First-principles data

crystal & space group & case & functional & remark & result & measured \\
\hline
LiCu$_{3}$ intermetallic & No. 166 & - & PET-OMat-S (machine-learned potential) & - & volume 12 A^3/atom & - \\
ordered K$_{0.5}$Na$_{2.5}$H$_{2}$F & No. 8 & - & r²SCAN+D3(BJ) & doubtful: it includes the strain energy of another functional's geometry & K$_{3}$H$_{2}$F–Na$_{3}$H$_{2}$F mixing energy (P$\bar{3}$m1 endmembers as reference) 26.66 meV per atom & - \\
Mg$_{2}$HfIn intermetallic & No. 123 & - & HSE06 & - & volume 21 A^3/atom & - \\
hexagonal CdTe & - & - & mBEEF & - & theoretical minimum direct band gap 1.149 eV & CdTe (P63mc): band gap = 1.47 eV (film, UV-Vis absorption) \\
Sr₄SbPBr₂ & I4̄m2 & at 1 GPa & mBEEF & - & volume 34 A^3/atom & - \\
ordered AgCd$_{0.5}$Zn$_{1.5}$Al$_{0.5}$Ga$_{0.5}$S$_{4}$ & No. 1 & - & LDA & - & theoretical E$_{g}$ 1.5 eV & - \\
sodium zinc chloride NaZnCl$_{3}$ & No. 148 & - & MACE-MPA-0 (machine-learned potential) & - & E$_{f}$ -1.5 eV/atom & - \\
HfNbTiN3 & P312 & - & HISS & - & volume 11 A^3/atom & - \\
TiNb$_{2}$Mn$_{3}$ intermetallic & No. 123 & - & SevenNet-l3i5 (machine-learned potential) & - & K$_{0}$ 195 GPa & - \\
manganese platinum sulfide MnPtS$_{4}$ & No. 2 & - & rVV10 & - & E$_{f}$ -0.6 eV/atom & - \\
CrB-type YSi & Cmcm & +1.6% uniaxial strain along [100], other dimensions held & LDA & - & density of states N(E) averaged over approximately E$_{F}$ ± 0.2 eV 0.524 states/eV per atom; Fermi-surface average of v$_{F}$ 4.353 10⁵ m/s; strain energy E$_{s}$ 2.879 meV per atom; uniaxial stress (tension positive) 2.800 GPa & - \\
In$_{4}$Al$_{2}$P$_{3}$Sb$_{3}$ & No. 156 & -0.8% uniaxial strain along [11-20] & r2SCAN & - & lattice parameter a 4.319 Å; unit-cell edge length c 21.19 Å; crystal density 4.741 g cm⁻³; avg. NN distance r$_{NN}$ 2.571 Å; shortest Al–neighbor distance in the first coordination shell 2.364 Å; maximum distance from Al to its first-shell neighbors 2.669 Å & - \\
zirconium telluride ZrTe$_{2}$ & No. 166 & - & optB88-vdW & - & density of states N(E) averaged over approximately E$_{F}$ ± 0.2 eV 0.287 states/eV per atom; Fermi-surface average of v$_{F}$ 4.436 10⁵ m/s & - \\
HfTi$_{2}$SiO$_{8}$ & No. 44 & - & PBEsol & - & m$_{e}$* 1.61 m0 & - \\
PrHI$_{2}$ & No. 194 & - & r²SCAN+D3(BJ) & - & maximum spin magnetic moment on a single atom 1.917 μB & - \\
YCu$_{4}$Zn$_{2}$ intermetallic & No. 139 & +2.25% biaxial strain in the (001) plane & PBEsol & without LO-TO splitting & ω$_{max}$(Γ) 281 cm^-1 & - \\